compound, symmetry, functional, result, observed
MgSiF6, Fm-3m, r²SCAN, lattice parameter a 7.315 Å; mass per unit volume 2.823 g/cm³; ⟨d_NN⟩ 1.722 Å, -
tetragonal LiInO2, -, HSE, computed electronic band gap 3.4 eV, "optical gap = 4.0 eV (from a Tauc plot, at an unstated temperature, by diffuse reflectance, on a powder)"